crystal  symmetry  case  theory  remark  result  observed
tetragonal La2MoO6  I-42m  -  r2SCANh  -  atomic volume 16.5 Å3/atom  volume 14.85 Å³/atom (diffraction)
cubic V3Co3O  Fd-3m  -  r²SCAN  -  ΔEf -0.62 eV/atom  -
Zr5Al  P-6m2  -  r²SCAN  -  crystallographic density Dx 6.06 g/cc; E_coh 5.41 eV/atom; DOS at the Fermi level 0.812 per eV per atom  -
Ca3MgPd2Ag  Cmcm  -  r2SCAN, Reuss's bound at 300 K  -  r2SCAN Reuss-averaged bulk modulus at 300 K 47.8 GPa  -
cubic Rb8OF6  Fm-3m  -  a learned potential, at 300 K with vibrations, on a structure that the potential relaxed and DFT didn't  -  vibrationally corrected equilibrium volume at 300 K (machine learning interatomic potential) 24.44 Å3/atom  -
tetragonal VSiO(PO4)2  P4/ncc  -  harmonic phonons in HSE06 (with PBEsol+U's Born charges)  -  average vibrational frequency calculated with the HSE06 hybrid functional 546 cm-1; E_ZPE from HSE06 phonons 101.6 meV/atom; HSE06 frequency of the lowest cell-doubling zone-boundary mode (imaginary modes shown as negative) 56 cm-1; highest HSE06 phonon frequency 1350 cm-1; rms vibrational amplitude of vanadium along a single axis at 0 K with the HSE06 hybrid functional 0.04 Å; HSE06 mean force constant of V 578 N/m  -
InMoN2  P3m1  -  GGA-PBEsol  -  atomic volume 12.8 Å3/atom  -
ScCu3Al2  P-3m1  -  r²SCAN  -  crystallographic density Dx 5.56 g/cc; decomposition energy ΔEd (compound minus competing phases) 80 meV/atom; E_coh 4.14 eV/atom; DOS at the Fermi level 0.38 per eV per atom  -
SrLaAlO4  P21/c  (010) surface  r²SCAN  -  surface energy per unit area 1.16 J m⁻²  -
rhombohedral V4Mn3Al  R3m  -  r²SCAN  -  atomic volume 13.2 Å3/atom  -
monoclinic Nb3TeIBr3Cl3  Cm  -  r2SCAN+rVV10  -  atomic volume 27.0 Å3/atom  -
HfZr3N4  P-3m1  -  r²SCAN  -  ΔEf -1.96 eV/atom  -
tetragonal Ga2BiSb  I-42d  (110)-oriented surface  r2SCAN+rVV10  -  ionisation energy 4.41 eV  -
Cu2ZnSiTe3S  Cm  -  r2SCAN with independent particles and HSE06's gap  -  polarization-dependent absorption edge shift 0.31 eV; independent-particle electronic dielectric constant 8.79; maximum theoretical power conversion efficiency (PCE) of a solar absorber layer 30 nm thick 8.4 %; optical absorption coefficient α at 589 nm 7.28 per μm  -
monoclinic MnFeO3  P2_1  -  r2SCAN+U  -  atomic volume 10.8 Å3/atom  -
LaInBi2  P21/m  -  r²SCAN  -  atomic volume 31.8 Å3/atom  -
triclinic Sn2TeS3Cl2  P1  -  r2SCAN+rVV10  -  atomic volume 29.3 Å3/atom  -
InGaO3 II  -  temperature: 300, bands: hse06, carriers: electrons, doping: 19  perturbation theory (r2SCAN)  -  optical dielectric constant (AMSET input) 4.1  -
Sb4O2TeSeS2  Cm  -  HSE06+D3  without LO-TO splitting  highest-frequency Γ mode without LO–TO splitting 618 cm-1  -
rhombohedral LiLuO2  R-3m  -  HSE06  -  calculated minimum vertical gap between the valence and conduction bands 6.31 eV; calculated fundamental gap including spin–orbit effects 6.07 eV; crystallographic density Dx 7.66 g/cc; decomposition energy ΔEd (compound minus competing phases) 89 meV/atom  -
orthorhombic PbAl2Te4  Pccn  temperature: 600, bands: hse06, carriers: holes, doping: 19  AMSET without the carriers' screening of phonons (r2SCAN's bands fitted to HSE06's, with spin-orbit coupling)  -  Seebeck coefficient calculated with AMSET at 600 K and a hole concentration of 10¹⁹ cm⁻³ 483 uV/K; p-type PF_max (AMSET, 600 K) 2.3 μW/(cm K²); p-type PF_max (AMSET, best axis, 600 K) 3.2 μW/(cm K²); AMSET p-type PF_best/PF_worst at 600 K and the optimal doping for the best axis 3.3; dimensionless figure of merit at 600 K, optimized over hole concentration, for an assumed phonon thermal conductivity 0.13  -
Rb4Hf4Ge3O16  P1  (-111) surface  r²SCAN  -  surface energy per unit area 0.72 J m⁻²  -
monoclinic HfSnO4  P2_1/c  -  r²SCAN  -  crystallographic density Dx 8.29 g/cc; decomposition energy ΔEd (compound minus competing phases) 29 meV/atom; E_coh 6.30 eV/atom  -
Mg2CdN2  I4/mmm  -  Meep, on r2SCAN with the gap of HSE06  -  wire-grid polarizer extinction ratio at 193 nm 20.8 dB; TM transmittance of the wire-grid polarizer at 193 nm 27 %  -
trigonal Ga4Al2O9  P-3c1  -  r²SCAN  -  BTE-calculated LTC along the a axis at 300 K using r2SCAN 11.34 W/(m·K); lattice contribution to the thermal conductivity along b at 300 K (Boltzmann transport, r2SCAN meta-GGA) 11.34 W/(m·K); lattice thermal conductivity along [001] at 300 K obtained by solving the BTE with r2SCAN force constants 14.45 W/(m·K); mean free path above which phonons carry half of the heat at 300 K (Boltzmann transport, r²SCAN) 86.9 nm; mean κ_lat at 300 K with no phonon–isotope scattering (r2SCAN phonon BTE) 12.53 W/(m·K); Γ_4ph/Γ_total of heat-carrying phonons at 300 K (r2SCAN, BTE) 5.4 %  -
trigonal Cs2PdC2  P-3m1  -  r²SCAN  -  modulus of rigidity (G) 12 GPa; E 33 GPa  -
rhombohedral TlCu3In7Te12I  R3  -  r2SCAN+rVV10  -  crystallographic density Dx 5.88 g/cc; decomposition energy ΔEd (compound minus competing phases) 46 meV/atom; E_coh 3.06 eV/atom  -
Ba4NiO5  P4/nmm  -  r2SCAN+U  -  magnetic moment 0.00 μB/atom  -
Ba6ZrO8  Fm-3m  -  r2SCAN+rVV10  -  ΔEf -3.05 eV/atom  -
PaGe  Fm-3m  -  GGA-PBEsol  -  crystallographic density Dx 10.45 g/cc; decomposition energy ΔEd (compound minus competing phases) 131 meV/atom; DOS at the Fermi level 1.44 per eV per atom  -
TiV2O7  Pa-3  -  r²SCAN  -  magnetic moment 0.00 μB/atom  -
CuAu-type InGaAs2  -  -  TASK  -  excess of the minimum direct energy gap over Eg (DFT, TASK functional) 0.00 eV  -